Calculated properties

Crystal & Space group & System & Method & Remark & Calculated VBM–CBM gap [eV] & experiment \\
\hline
AuCu$_5$Sn$_6$(11-20) slab & P-31m, no. 162 & film thickness 10.8 Å & HSE06 hybrid DFT & - & 0.00 & - \\
Ca3Ag2Zn & Cmmm & (100) surface, 12.8 Å film & v2-sregTM & - & 0.00 & - \\
Hf2RuGe2 & P4/mbm & - & MS-PBEl & - & 0.00 & - \\
Ti$_8$Co$_5$Ir$_3$ & I4/mmm, no. 139 & - & HSE12 & - & 0.00 & - \\
ordered MgSe$_{0.8}$Te$_{0.2}$ & I4/m, no. 87 & - & HSE06 hybrid DFT & - & 2.24 & - \\
AmI$_2$ (americium(II) iodide) & P2$_1$/c, no. 14 & (001) slab, film thickness 7.6 Å & HISS & - & 2.19 & - \\
In2Al2Te5S & Cm & - & evGW0@r2SCAN & - & 1.21 & - \\
YTaO$_4$ (yttrium tantalate) & I4$_1$md, no. 109 & (110) slab, film thickness 12.2 Å & vdW-DF-cx & - & 3.49 & bulk YTaO4 (phase not stated): optical gap = 5.1 eV (absorbance spectrum) \\
ordered Zr$_{0.5}$Ti$_{0.5}$O$_2$ & Cm, no. 8 & - & AM05 & - & 2.95 & Zr0.5Ti0.5O2 (alloy, Pbcn): band gap = 3.65 eV (diffuse reflectance at room temperature) \\
MgTiTa & P4/nmm, no. 129 & - & HSEsol & - & 0.00 & - \\
Cr$_3$Si$_4$(110) slab & I4/mmm, no. 139 & film thickness 8.5 Å & HSE06 hybrid DFT & - & 0.00 & - \\
KCdSbCl6 & P312 & - & r2SCAN+SOC & - & 3.46 & - \\
SrSeO$_3$ (strontium selenite) & P2$_1$/m, no. 11 & (001) slab, film thickness 6.2 Å & HSE06 hybrid DFT & - & 5.60 & - \\
RaO (radium oxide) & - & (11-20) film, around 12 angstroms thick, outermost radium swapped out for barium & TASK & doubtful & 1.50 & - \\
RbLiRhF$_6$(11-20) slab & P312, no. 149 & film thickness 5.3 Å & HSE06 hybrid DFT & - & 1.67 & - \\
YBi$_2$Cu$_3$O$_6$ & C2/m, no. 12 & - & DFT-LDA & - & 1.65 & - \\
simple cubic polonium(311) slab & - & film thickness 11.9 Å & HSE06 hybrid DFT & - & 0.00 & bulk Po (Pm-3m): band gap = 0 eV (metallic, no gap) \\
Cs2RbScF6 & - & (110) film, about 13 Å thick (on the ordered crystal's own axes), with Br for the outermost F & HISS+SOC & - & 3.67 & - \\
HfPtNiZn & I-4m2, no. 119 & - & HSEsol & - & 0.00 & - \\
Hf$_2$AlSi$_2$(100) slab & Immm, no. 71 & film thickness 7.7 Å & HSE06 hybrid DFT & - & 0.00 & - \\
V$_3$C & Cmcm, no. 63 & - & r2SCAN+rVV10 & - & 0.00 & - \\
ScNbO$_4$ (scandium niobate) & C2/c, no. 15 & - & GAM & - & 3.35 & ScNbO4 (monoclinic wolframite-type, P2/c): band gap = 4.8 eV (powder, UV-vis diffuse reflectance) \\
Ti$_6$WIr$_5$(010) slab & Cmmm, no. 65 & film thickness 6.4 Å & r2SCAN+D3(BJ)-ATM+SOC & - & 0.00 & - \\
Pd2AgSn2 & P-3m1 & - & r2SCAN meta-GGA & - & 0.00 & - \\
WPt$_5$(100) slab & Cmmm, no. 65 & film thickness 5.8 Å & r2SCAN meta-GGA & - & 0.00 & - \\
TaCrGe & - & (10-10) film, ≈12-Å-thick layer with the outermost Ta substituted by Zr, indices in the ordered crystal's lattice basis & GGA-PBEsol & - & 0.00 & - \\
Ti3PdAl2 & Cmmm & (100) surface, 3.8 Å film & HSE06 hybrid DFT & - & 0.00 & - \\
Ti$_2$Sn(001) slab & I4/mmm, no. 139 & film thickness 18.0 Å & GGA-PBEsol & - & 0.00 & - \\
W2Mo3S6Se4 & Cm & sheet, 2 layers & HSE06+D3(BJ) & - & 1.71 & - \\
CoNi2Zn & R-3m & - & vdW-DF2 & - & 0.00 & - \\
CaRhCoP$_2$(100) slab & I-4m2, no. 119 & film thickness 5.8 Å & optPBE-vdW & - & 0.00 & - \\
MgAgBi(001) slab & P4/nmm, no. 129 & film thickness 6.9 Å & HSE06 hybrid DFT & - & 0.00 & - \\